DFT results

Calculations on BaSrTi2O6 in #123 ([110], [001] shear strain component = +4.5%) with HSE06 yield a calculated energy gap of 3.18 eV. In experiments on BaSrTi2O6 (alloy, Pm-3m), the band gap is 3.46 eV (film, optical absorption edge).
With r²SCAN0, we obtain for Pb2HfTiO6 in #87 a calculated energy gap of 4.60 eV.
Calculations on MgZnSn2O6 in #146 with HSE06@PBE yield a calculated energy gap of 3.21 eV.
With HSE06@PBE, we obtain for Mg3Zn2CdS3Se3 in P31m (+2.4% uniaxial strain along [0001], other dimensions held) a calculated energy gap of 2.67 eV.
Calculations on SrMg2Bi2 in #164 with LAK yield a calculated energy gap of 0.62 eV.
Calculations on MgZn2O3 in Imm2 with HSE06@PBE yield a calculated energy gap of 3.27 eV. As measured, MgZn2O3 (alloy, P63mc) has a band gap of 3.99 eV (film, optical transmission).
With HSE06@PBE, we obtain for hexagonal BaBr2 in P-62m a calculated energy gap of 4.97 eV.
Calculations on Co4MgGe in #187 with WC yield a calculated energy gap of 0.00 eV.
With optB88-vdW, we obtain for K in Im-3m a calculated energy gap of 0.00 eV. Measurements on K (Im-3m) find a band gap of 0 eV (a metal, no gap).
With PBEsol0, we obtain for SnGeS2 in #31 (at 4 gigapascals) a calculated energy gap of 1.75 eV.
With GW (G0W0@PBE), we obtain for MgSiN2 in R3m a calculated energy gap of 3.13 eV. As measured, MgSiN2 (wurtzite-type superstructure, orthorhombic, Pna21) has a band gap of 5.6 eV (powder, X-ray absorption and emission spectroscopy).
Calculations on GaB3P4 in #8 with SCAN yield a calculated energy gap of 0.70 eV.